Simulation summary

formula	space group	case	experiment	method	theoretical VBM–CBM gap [eV]
K<sub>6</sub>B<sub>2</sub>AsP<sub>3</sub>	P1, no. 1	-	-	HSE	2.33
Cd<sub>3</sub>Pt	Pmmm, no. 47	-	-	HISS	0.00
WCu<sub>3</sub>As<sub>2</sub>	P-4m2, no. 115	-	-	MS-B86bl	0.00
AgMgRbTe<sub>2</sub>	I-4m2, no. 119	-	-	HSE	2.31
Al2B2P3As	P3m1	-	-	r²SCAN	0.33
AlZnScO<sub>4</sub>	R3m, no. 160	uniaxial [0001] strain of -1.2%	-	TASK	5.00
nickel carbide	R-3c, no. 167	-	-	HSEsol	0.00
rock salt barium oxide	-	+2.4% equibiaxial strain in (001)	unstrained BaO (NaCl structure, Fm-3m): band gap 3.98 eV (2 K, direct, at X)	HSE	3.12
InZnAgS<sub>3</sub>	Cm, no. 8	-	-	GW (G₀W₀@HSE06)	1.85
chalcopyrite silver aluminum telluride	-	under 8 GPa pressure	AgAlTe2 (I-42d) at ambient pressure: band gap 2.3 eV	MN12-SX	2.34
GST124	R3m, no. 160	-1% equibiaxial strain in (0001)	-	HSE12s	0.33
SiC	Pnnm	-	SiC (4H, P63mc): band gap 3.3 eV (indirect)	HLE16	1.13
ZnMgPtSb	F-43m	on the lattice of LiMgPtSb	-	GGA-PBEsol	0.00
Ga4AlAs2Sb3	Imm2	-	-	GW (G₀W₀@r2SCAN)	1.01
AuKCsP	P2<sub>1</sub>/m, no. 11	-	-	PBEsol+D3(BJ)	0.81
Cd<sub>2</sub>Hg<sub>2</sub>CaS<sub>5</sub>	Imm2, no. 44	-	-	DD-PBE0	1.66
SnCaK<sub>2</sub>S<sub>4</sub>	P2/m, no. 10	-	-	GW (G₀W₀@HSE06)	2.25
In<sub>3</sub>P<sub>2</sub>Sb	P3m1, no. 156	with the lattice vectors of In<sub>3</sub>P<sub>2</sub>As	-	HSE	0.27
magnesium nitride	R-3c, no. 167	-	Mg3N2 (anti-bixbyite, Ia-3): band gap 2.8 eV	HSE	2.31
orthorhombic NiGe	Pnma	-3% uniaxial strain along [010]	-	r2SCAN+rVV10	0.00
CaTl2I4	C2/m	at 1 GPa	-	HSE	3.49
Si<sub>3</sub>Sn	Pm-3m, no. 221	-	-	HSE	0.00
RhScLiSb	F-43m, no. 216	-	-	HSE	1.15
CdRa<sub>2</sub>SeO<sub>6</sub>	Fm-3m, no. 225	-	-	HSE	1.45
HgCdTe<sub>2</sub>	Pmc2<sub>1</sub>, no. 26	-	-	GGA-PBEsol	0.00
Cu<sub>8</sub>Ru	I4/mmm, no. 139	-	-	HSE	0.00
NiPtSi	P3m1, no. 156	uniaxial [1-100] strain of +1.2%	unstrained NiPtSi (P-62m): band gap 0 eV (metallic, no gap)	N12	0.00
In<sub>2</sub>GaP<sub>2</sub>Bi	Cm, no. 8	-	-	MS2	0.00
δ-tungsten mononitride	-	+2.25% shear, axes [0001] and [1-100]	-	optB86b-vdW	0.00
PbMoO<sub>4</sub>	P2<sub>1</sub>3, no. 198	-	-	DD-RSH-CAM	6.60
Ga<sub>2</sub>Ru	Fddd, no. 70	+1% equibiaxial strain in (100)	unstrained Ga2Ru (Fddd): band gap 0.36 eV (polycrystal, 95% dense, Arrhenius fit of resistivity above 500 K)	MN12-SX	0.66
calcium indate	Cmcm, no. 63	with the lattice vectors of CaSc<sub>2</sub>O<sub>4</sub>	unstrained CaIn2O4 (orthorhombic, Pnma): band gap 3.88 eV (powder, diffuse reflectance)	DD-PBE0+SOC	4.26